{"formula": "intermetallic Au4InSn", "sg": "C2", "case": "-0.8% biaxial strain in the (001) plane", "xc": "PBEsol", "lattice parameter a [angstrom]": 8.638, "b lattice parameter [angstrom]": 4.879, "c-axis length [angstrom]": 6.476, "ρ [g/cm^3]": 14.58, "mean distance to the closest neighbouring atom [angstrom]": 2.819, "minimum distance from Au to its nearest neighbors [angstrom]": 2.819}
{"formula": "intermetallic Ti2TaCo3", "sg": "Cm", "xc": "PET-OMat-S (machine-learned potential)", "E_form [eV per atom]": -0.17}
{"formula": "molybdenum phosphide MoP", "sg": "P63/mmc", "case": "+1% biaxial strain in the (0001) plane", "xc": "PBEsol", "(0001) out-of-plane strain [%]": -0.665}
{"formula": "ordered CdS0.5Te0.5", "sg": "R3m", "case": "+1% uniaxial strain along [1-100]", "xc": "PBEsol", "average transverse strain [%]": -0.353}
{"formula": "SiGeN2F2", "sg": "Cmmm", "case": "at 3 GPa", "xc": "PBE+D3", "calculated E_gap [eV]": 1.17}
{"formula": "Ni", "sg": "Fm-3m", "xc": "PBE", "Debye temperature (elastic) [K]": 485.8, "observed": "Debye temperature = 390 K (295 K)"}
{"formula": "hexagonal ZnTe", "sg": "P63mc", "case": "+2.4% biaxial strain in the (0001) plane, other dimensions held", "xc": "PBE", "wavenumber of the lowest-lying optical phonon at the Brillouin zone centre (negative if imaginary) [cm⁻¹]": 35.34}
{"formula": "ordered Na0.5Li0.5BiO3", "sg": "R3", "case": "on the lattice of NaLiNb2O6", "xc": "HSE06@PBE", "calculated minimum direct energy gap [eV]": 1.976}
{"formula": "copper gallium oxide CuGaO2", "sg": "P3m1", "xc": "r2SCAN+D4", "E_form [eV per atom]": -1.19}
{"formula": "ordered Sn0.5Ge0.5Te", "sg": "R3m", "xc": "PBE", "remark": "doubtful", "calculated E_gap [eV]": 0.50}
{"formula": "InGa5As5Sb", "sg": "P3m1", "case": "-1.2% biaxial strain in the (0001) plane", "xc": "GFN1-xTB (tight binding)", "cell volume per atom [Å^3/atom]": 24.6}
{"formula": "intermetallic Nb2VRe", "sg": "P2/m", "case": "+1% uniaxial strain along [010]", "xc": "PET-OMat-S (machine-learned potential)", "strain energy [meV atom⁻¹]": 0.834, "σ (uniaxial, tension positive) [GPa]": 1.609}
{"formula": "intermetallic FeCoNi", "sg": "Imm2", "case": "+2% biaxial strain in the (001) plane", "xc": "PBE", "magnetic moment [μB/atom]": 1.64, "observed": "unstrained Fe0.3333Co0.3333Ni0.3333 (alloy, Fm-3m): saturation moment per atom = 1.7 μB (5 K, SQUID magnetometry)"}
{"formula": "ordered Sc0.8Al0.2N", "sg": "R-3m", "xc": "PBE", "E_form [eV per atom]": -1.73}
{"formula": "calcium hafnium oxide Ca2HfO4", "sg": "Pbam", "xc": "r2SCAN", "cell volume per atom [Å^3/atom]": 13.1}
{"formula": "Zn2SSe", "sg": "P3m1", "case": "+2% biaxial strain in the (0001) plane, other dimensions held", "xc": "PBEsol", "mean distance to the closest neighbouring atom [angstrom]": 2.383, "minimum distance from S to its nearest neighbors [angstrom]": 2.333, "longest S–X distance (X = first-shell neighbor) [angstrom]": 2.392}